Within r²SCAN, averaged at 300 K, double perovskite Ba2LuSbO6 is found to have a mean hole mass of 2.73 mₑ.
monoclinic SrLu2Po4 (P2/m) was studied in r²SCAN+rVV10, averaged at 300 K, where its mean hole mass equals 0.35 mₑ.
BiCl3 (P-31c) was studied in r²SCAN+D4, averaged at 300 K, where its mean hole mass equals 0.62 mₑ.
rhombohedral KLaO2 (R-3m) was studied in r²SCAN, averaged at 300 K, where its mean hole mass equals 3.15 mₑ.
monoclinic RhBr3 (rhodium(III) bromide) (C2/m) was studied in r²SCAN+rVV10, averaged at 300 K, where its mean hole mass equals 1.97 mₑ.
PbCuAsO4 (P-1) was studied in r²SCAN, averaged at 300 K, where its mean hole mass equals 11.65 mₑ.
rhombohedral Cr2Se3 (chromium(III) selenide) (R-3c) was studied in r²SCAN+rVV10, averaged at 300 K, where its mean hole mass equals 0.39 mₑ.
Within r²SCAN, averaged at 300 K, tetragonal LiBeP (P4/nmm) is found to have a mean hole mass of 0.39 mₑ.
Within r²SCAN, averaged at 300 K, tetragonal AlPS4 (aluminum thiophosphate) (P-42c) is found to have a mean hole mass of 1.97 mₑ.
monoclinic HfSe3 (hafnium triselenide) (P21/m) was studied in r²SCAN+rVV10, averaged at 300 K, where its mean hole mass equals 0.71 mₑ. In the lab, it shows a hole mass of 0.27 m_e (along b, nano-ARPES).
Within r²SCAN+rVV10, averaged at 300 K, orthorhombic K2NiPt2Te4 (Fmmm) is found to have a mean hole mass of 0.63 mₑ.
orthorhombic HgIBr (mercury(II) bromide iodide) (Pmmn) was studied in r²SCAN+rVV10, averaged at 300 K, where its mean hole mass equals 0.94 mₑ.
BaO (P63/mmc) was studied in r²SCAN, averaged at 300 K, where its mean hole mass equals 1.46 mₑ.
Within r²SCAN, averaged at 300 K, thortveitite-type Mg2As2O7 (C2/m) is found to have a mean hole mass of 2.27 mₑ.
Within a calculation of effective masses (r²SCAN on HSE06+D3's structure, without spin-orbit coupling), rhombohedral InSeI (indium selenoiodide) (R3m) is found to have a mean hole mass of 1.17 mₑ, a density-of-states mass of the electrons of 0.17 mₑ, an electron mass in the lightest direction of 0.16 mₑ, an electron mass in the heaviest direction of 0.21 mₑ, an electrons' distance to the next band at their edge of 4.06 eV and a density-of-states mass of the holes of 2.61 mₑ.
Within r²SCAN+rVV10, averaged at 300 K, rhombohedral InGaS3 (R3m) is found to have a mean hole mass of 1.68 mₑ.
tetragonal Zn3Te2I2 (P-4m2) was studied in r²SCAN+rVV10, averaged at 300 K, where its mean hole mass equals 0.77 mₑ.
Within r²SCAN+rVV10, averaged at 300 K, Tl3SbS3 (R3m) is found to have a mean hole mass of 0.71 mₑ. Experimentally, it has a hole mass of 0.196 m_e (light holes, 10 K, from exciton line shapes in wavelength-modulated reflection).
NaLiCdO2 (P3m1) was studied in r²SCAN, averaged at 300 K, where its mean hole mass equals 3.08 mₑ.
Within r²SCAN+rVV10, averaged at 300 K, double perovskite Cs2BiAuBr6 is found to have a mean hole mass of 0.30 mₑ.
rhombohedral AgTaO3 (silver tantalate) (R-3c) was studied in r²SCAN+rVV10, averaged at 300 K, where its mean hole mass equals 2.568 mₑ.
Within r²SCAN+rVV10, averaged at 300 K, monoclinic Cd5Zr2Se4Cl10 (P2) is found to have a mean hole mass of 0.84 mₑ.
Within r²SCAN+rVV10, averaged at 300 K, B2 barium telluride is found to have a mean hole mass of 0.33 mₑ.
Within r²SCAN+D4, averaged at 300 K, LiAuI4 (P21/c) is found to have a mean hole mass of 2.01 mₑ.
3R-silver chromite was studied in r²SCAN+U+rVV10, averaged at 300 K, where its mean hole mass equals 2.35 mₑ.
Within a calculation of effective masses (r²SCAN on HSE06's structure, without spin-orbit coupling), Rb2AgPdCl5 (P4/mmm) is found to have a mean hole mass of 0.73 mₑ, a density-of-states mass of the electrons of 0.51 mₑ, an electron mass in the lightest direction of 0.51 mₑ, an electron mass in the heaviest direction of 0.55 mₑ, an electrons' distance to the next band at their edge of 4.04 eV and a density-of-states mass of the holes of 1.47 mₑ.
Within r²SCAN+rVV10, averaged at 300 K, tetragonal NaAlSnS4 (I-4) is found to have a mean hole mass of 3.66 mₑ.
Within r²SCAN, averaged at 300 K, AgInP2Se6 (R3) is found to have a mean hole mass of 1.84 mₑ.
Within r²SCAN, averaged at 300 K, orthorhombic Bi2SiO5 (bismuth metasilicate) (Aem2) is found to have a mean hole mass of 1.43 mₑ.
galenobismutite (PbBi2S4) was studied in r²SCAN, averaged at 300 K, where its mean hole mass equals 0.52 mₑ.
Within a calculation of effective masses (r²SCAN on HSE06's structure, without spin-orbit coupling), rhombohedral K2Zr(BO3)2 (R-3m) is found to have a mean hole mass of 1.84 mₑ, a density-of-states mass of the electrons of 1.14 mₑ, an electron mass in the lightest direction of 0.97 mₑ, an electron mass in the heaviest direction of 1.79 mₑ, an electrons' distance to the next band at their edge of 0.80 eV and a density-of-states mass of the holes of 3.05 mₑ.
monoclinic Cd2As3I (C2/c) was studied in a calculation of effective masses (r²SCAN on HSE06's structure, without spin-orbit coupling), where its mean hole mass equals 0.71 mₑ, its density-of-states mass of the electrons equals 0.51 mₑ, its electron mass in the lightest direction equals 0.21 mₑ, its electron mass in the heaviest direction equals 0.68 mₑ, its electrons' distance to the next band at their edge equals 1.03 eV and its density-of-states mass of the holes equals 1.09 mₑ.